Q: What does rev-vdW-DF2 give for PdAgO$_2$ in #47?
A: The V/N is 13.7 A^3/atom.

Task: estimate the GGA-PBEsol result for Mg$_3$TaPd$_4$ in #123.
Answer: single-crystal elastic constant C33 154.3 GPa, single-crystal elastic constant C44 81.16 GPa, ν$_{VRH}$ 0.303, longitudinal wave velocity of the polycrystalline aggregate 4.711 km s⁻¹, S-wave velocity of the polycrystalline material 2.506 km s⁻¹ and Debye characteristic temperature from elastic data 334.1 K

Task: estimate the HSE06+BSE result for CdB2GeO6 in R-3.
Answer: refractive index at λ = 589 nm from the Bethe–Salpeter equation 1.926

Task: estimate the WC result for Cd4ZnTe5 in R3m.
Answer: ΔE$_f$ -0.24 eV/atom

Q: What does GGA-PBEsol give for CaCoOS in #36 (under +3% shear between [010] and [100])?
A: The highest zone-center phonon frequency of the computed cell is 602.7 cm-1, the largest local spin magnetic moment μ$_{spin}$ is 1.813 Bohr magnetons, the strain-induced change in total energy is 1.620 meV per atom and the shear component of the stress tensor is 1.109 GPa.
In experiments on unstrained CaCoOS (P63mc), the ordered moment is 2.72 μB (for Co, 8 K, neutron powder diffraction).

Task: estimate the GGA-PBEsol result for IrRhZnSi in #216.
Answer: lowest Γ-point phonon frequency excluding acoustic modes (imaginary reported as negative) 162.5 cm-1, λ 0.414 and electron mean free path at 300 K 14.79 nm

Q: What does rVV10 give for InAlSSe in #6?
A: The K$_0$ is 31 GPa.

Task: estimate the PET-OMat-S (machine-learned potential) result for YIr$_2$Zn in #160.
Answer: G$_{VRH}$ 43.86 GPa, modulus of elasticity (Hill average) 117.3 GPa, single-crystal elastic constant C11 265.6 GPa, single-crystal elastic constant C12 164.8 GPa, single-crystal elastic constant C13 68.22 GPa and single-crystal elastic constant C33 110.8 GPa